GeTiO4 [Pmmm, orthorhombic] | MACE-MPA-0 (machine-learned potential) | atomic volume: 10.2 Å³/atom
NaAsSe2 [R-3m, rhombohedral] | PET-OMat-S (machine-learned potential) | atomic volume: 23.7 Å³/atom; vs experiment: NaAsSe2 (Pc): volume = 25.47 Å³/atom (100 K, diffraction)
L10 PtZn, under biaxial strain of +1% in the (001) plane | DFT-LDA | atomic volume: 13.6 Å³/atom; vs experiment: unstrained PtZn (P4/mmm): volume = 14.40 Å³/atom (diffraction)
SnSi2O6 [C222, orthorhombic] | GGA-PBE | atomic volume: 16.5 Å³/atom
ordered Ta0.5Nb0.5N [P-6m2, hexagonal] | GGA-PBE | atomic volume: 10.9 Å³/atom
ordered Si0.25Ge0.75 [P-4m2, tetragonal] | GGA-PBEsol | atomic volume: 22.0 Å³/atom
SnPt2S3Se3 [P3m1] | rev-vdW-DF2 | atomic volume: 21.1 Å³/atom
Sr2ZrTiO6 [Amm2], at 6 GPa | GGA-PBEsol | atomic volume: 12.7 Å³/atom
anatase (titanium(IV) oxide), under biaxial strain of +2% in the (001) plane | PET-MAD-S 1.6+D3(BJ) (machine-learned potential) | atomic volume: 11.4 Å³/atom; vs experiment: unstrained TiO2 (I41/amd): volume = 11.36 Å³/atom (diffraction)
Ce2Ni2In [P4/mbm] | SevenNet-0 (machine-learned potential) | atomic volume: 20.5 Å³/atom
HgSnSeTe [Ima2, orthorhombic] | GGA-PBE | atomic volume: 29.8 Å³/atom
rock-salt tin monocarbide | GGA-PBEsol | atomic volume: 13.3 Å³/atom
Sr2RuNbO6 [C2/m, monoclinic], +1% strain applied along the [010] axis | SevenNet-0 (machine-learned potential) | atomic volume: 13.1 Å³/atom
ordered W0.5Mo0.5S0.5Se1.5 [P3m1, trigonal] | PBE+D3(BJ) | atomic volume: 19.2 Å³/atom
A15 Ta3Au [Pm-3n], -1.5% biaxial strain in the (110) plane | GGA-PBEsol | atomic volume: 17.1 Å³/atom; vs experiment: unstrained Ta3Au (Pm-3n): volume = 17.78 Å³/atom (diffraction)
Na2PtCl6 [Fm-3m, cubic] | MACE-MPA-0 (machine-learned potential) | atomic volume: 25.7 Å³/atom